Computed values

r2SCAN gives a neutral scandium-on-titanium antisite (Sc_Ti) in ScCoTiSi₂ in C2/m (calculated in a cell of 30 atoms) an average DOS within approximately ±0.4 eV of the Fermi level of 0.589 states/eV per atom.

LDA predicts that RuRhAl₂ in Fm-3m (remark: doubtful) has an average DOS within approximately ±0.4 eV of the Fermi level of 0.415 states/eV per atom.

optPBE-vdW gives TiIrPdCu in F-43m an average DOS within approximately ±0.4 eV of the Fermi level of 0.396 states/eV per atom.

PBEsol predicts that the neutral barium vacancy (V_Ba) in Ba₂Ag₄SnGe₃ in P-4m2 (calculated in a cell of 30 atoms) has an average DOS within approximately ±0.4 eV of the Fermi level of 0.503 states/eV per atom.

HSE06 predicts that a copper substitutional on silicon (Cu_Si) in Ba₃Ga₄Si₂ in C2/m (on 1 of 6 sublattice sites) has an average DOS within approximately ±0.4 eV of the Fermi level of 0.405 states/eV per atom.

BEEF-vdW predicts that a cobalt substitutional on copper (Co_Cu) in NbPd₆Cu in P4/mmm (on 1 of 4 sublattice sites) has an average DOS within approximately ±0.4 eV of the Fermi level of 0.779 states/eV per atom, a degree of spin polarisation around E_F of -12.40 %, a M_tot per cell of 2.979 μ_B and a largest local spin magnetic moment μ_spin of 2.139 μ_B.

LDA predicts that Pb substituting for As (9-fold site) in YRu6As4 in P-6m2 (1 in 12) has an average DOS within approximately ±0.4 eV of the Fermi level of 0.647 states/eV per atom.

N12 gives an arsenic substitutional on silicon (As_Si) in Mo₆GaSi in Pm-3 (on 1 of 4 sublattice sites) an average DOS within approximately ±0.4 eV of the Fermi level of 0.496 states/eV per atom.

HSE12s gives AgCu₂Al₂In₂ in Amm2 an average DOS within approximately ±0.4 eV of the Fermi level of 0.311 states/eV per atom.

Experiment gives CuInCr4S8 (F-43m) an ordered moment of 2.54 μB (A-site ordered spinel (breathing pyrochlore), for Cr, 2 K, powder neutron diffraction). HSE06 predicts that CuInCr₄S₈ in F-43m has an average DOS within approximately ±0.4 eV of the Fermi level of 0.003 states/eV per atom and a largest local spin magnetic moment μ_spin of 2.979 μ_B.

r2SCAN predicts that the neutral niobium vacancy (Vac_Nb) in NbVGe₂Sb₂ in P4mm (calculated in a cell of 24 atoms) has an average DOS within approximately ±0.4 eV of the Fermi level of 0.355 states/eV per atom.

rev-vdW-DF2 predicts that Pt₅SSe₅Te₄ in P3m1 has an average DOS within approximately ±0.4 eV of the Fermi level of 0.340 states/eV per atom.

r2SCAN predicts that a platinum substitutional on nickel (Pt_Ni) (site 2 of 6) in Ni₆Au₂Cu₂In₅ in P3m1 (on 1 of 18 sublattice sites) has an average DOS within approximately ±0.4 eV of the Fermi level of 0.544 states/eV per atom.

PBEsol gives Y₆Al₂O in Fm-3m an average DOS within approximately ±0.4 eV of the Fermi level of 0.846 states/eV per atom, a G_H of 42.11 GPa, a Young's modulus (Voigt–Reuss–Hill average) of 104.6 GPa, a C11 of 115.1 GPa, a C12 of 44.07 GPa and a C44 of 47.19 GPa.

r2SCAN+D3(BJ) predicts that the neutral oxygen vacancy (V_O) (6-fold site) in SrTcO₃ in Imma (calculated in a cell of 30 atoms) has an average DOS within approximately ±0.4 eV of the Fermi level of 0.527 states/eV per atom.

SCAN gives Hf6InPb in P-6m2 an average DOS within approximately ±0.4 eV of the Fermi level of 0.728 states/eV per atom.

HSE06 gives Ni₂Sn in P6₃/mmc an average DOS within approximately ±0.4 eV of the Fermi level of 0.397 states/eV per atom.

r2SCAN predicts that a cobalt substitutional on manganese (Co_Mn) in L12 MnPt₃ in Pm-3m (on 1 of 8 sublattice sites) (remark: doubtful) has an average DOS within approximately ±0.4 eV of the Fermi level of 0.682 states/eV per atom.

HISS predicts that Mn substituting for Nb in NbPd2Al3 in P4/mmm (1 in 4) has an average DOS within approximately ±0.4 eV of the Fermi level of 0.260 states/eV per atom, a degree of spin polarisation around E_F of -6.18 %, a M_tot per cell of 3.366 μ_B and a largest local spin magnetic moment μ_spin of 4.223 μ_B.

LDA predicts that a neutral hydrogen interstitial defect (Hᵢ) in K₂NaCdF₆ in I4/m (calculated in a cell of 30 atoms) (remark: doubtful: the average over energy may be far from the value at the Fermi level itself, and can even change the other way) has an average DOS within approximately ±0.4 eV of the Fermi level of 0.445 states/eV per atom.

PBEsol gives an osmium substitutional on iron (Os_Fe) in Fe₄Ir₃Ni in C2/m (on 1 of 16 sublattice sites) (remark: not the ground state) an average DOS within approximately ±0.4 eV of the Fermi level of 1.213 states/eV per atom, a degree of spin polarisation around E_F of 9.12 %, a M_tot per cell of 34.39 μ_B and a largest local spin magnetic moment μ_spin of 2.334 μ_B.

r2SCAN predicts that an aluminum substitutional on tantalum (Al_Ta) in TaSi₂ in P3₁12 (on 1 of 9 sublattice sites) (remark: doubtful: the average over energy may be far from the value at the Fermi level itself, and can even change the other way) has an average DOS within approximately ±0.4 eV of the Fermi level of 0.266 states/eV per atom.

HISS predicts that a scandium substitutional on aluminum (Sc_Al) in PdAl₂ in Fm-3m (on 1 of 16 sublattice sites) has an average DOS within approximately ±0.4 eV of the Fermi level of 0.334 states/eV per atom.

PBEsol predicts that a neutral silver-on-iridium antisite (Ag_Ir) in MgIrAgIn in F-43m (calculated in a cell of 32 atoms) has an average DOS within approximately ±0.4 eV of the Fermi level of 0.377 states/eV per atom.